First-principles data

Calculations on monoclinic Rh₃Te₄ (space group C2/m, no. 12) with r2SCAN yield an atomic volume of 22.2 Å³/atom. Calculations on tetragonal NaLa₂Ag₃Te₈ (space group P4mm, no. 99) with r2SCAN+rVV10 yield an atomic volume of 28.8 Å³/atom. Calculations on tetragonal SrLa₄Pt₄ (space group I4/m, no. 87) with r2SCAN yield an atomic volume of 30.8 Å³/atom. With r2SCAN, we obtain for La3BiO6 (space group Ibca) an atomic volume of 18.1 Å³/atom. Calculations on Cr(BF4)F (space group C2/c) with r2SCAN yield an atomic volume of 13.7 Å³/atom. As measured, MnO2 (P42/mnm) has a volume of 9.25 Å³/atom (diffraction). With r2SCAN, we obtain for β-MnO₂ (space group P4₂/mnm, no. 136) an atomic volume of 9.2 Å³/atom. With r2SCAN+rVV10, we obtain for orthorhombic Er₄PdTe₃ (space group Cmmm, no. 65) an atomic volume of 27.1 Å³/atom. Calculations on monoclinic Cs₂Sb₃Te₆ (space group C2/m, no. 12) with r2SCAN+rVV10 yield an atomic volume of 40.3 Å³/atom. With r2SCAN, we obtain for hexagonal TbNi₄Cu (space group P6̄m2, no. 187) an atomic volume of 13.4 Å³/atom. Calculations on hexagonal ZrCoGa (space group P6̄2m, no. 189) with r2SCAN+rVV10 yield an atomic volume of 15.3 Å³/atom. With r2SCAN, we obtain for orthorhombic Na₂VO₃ (space group Pnma, no. 62) an atomic volume of 12.1 Å³/atom. Calculations on orthorhombic Ba₂La₂O₅ (space group Cmce, no. 64) with HSE06 yield an atomic volume of 17.3 Å³/atom. With r2SCAN+rVV10, we obtain for BiNi2InO6 (space group R3) an atomic volume of 11.3 Å³/atom. As measured, MnSeO3 (Pnma) has a volume of 12.33 Å³/atom (diffraction). With r2SCAN+rVV10, we obtain for orthorhombic MnSeO₃ (space group Pnma, no. 62) an atomic volume of 12.1 Å³/atom. Measurements on ZrSnF6 (P2/c) find a volume of 13.83 Å³/atom (295 K, diffraction). With r2SCAN+rVV10, we obtain for ZrSnF6 (space group P2/c) an atomic volume of 13.4 Å³/atom. Calculations on CaZn15O16 (space group Cm) with B3LYP yield an atomic volume of 12.6 Å³/atom. Calculations on cubic Cu₈H (space group Fm3̄m, no. 225) (NSP calculation) with r2SCAN yield an atomic volume of 10.4 Å³/atom. With r2SCAN, we obtain for monoclinic Li₃LaPt₂ (space group C2/m, no. 12) an atomic volume of 18.4 Å³/atom. With r2SCAN+rVV10, we obtain for monoclinic Cu₁₆Mg₈Ge₇IrTe₃₂ (space group C2, no. 5) an atomic volume of 27.9 Å³/atom. With r2SCAN, we obtain for tetragonal Nb₄AlSb₂ (space group I4/mcm, no. 140) an atomic volume of 19.6 Å³/atom. Calculations on L12 Ni₃Ge (space group Pm3̄m, no. 221) with r2SCAN yield an atomic volume of 11.0 Å³/atom. In experiments on CsIO3 (R3m), the volume is 20.37 Å³/atom (296 K, diffraction). With r2SCAN, we obtain for rhombohedral CsIO₃ (space group R3m, no. 160) an atomic volume of 20.6 Å³/atom. Calculations on cubic Th₃₁Zr (space group Pm3̄m, no. 221) with r2SCAN yield an atomic volume of 31.9 Å³/atom. Calculations on monoclinic Sc₂CuSi (space group P2₁/m, no. 11) with r2SCAN yield an atomic volume of 18.0 Å³/atom.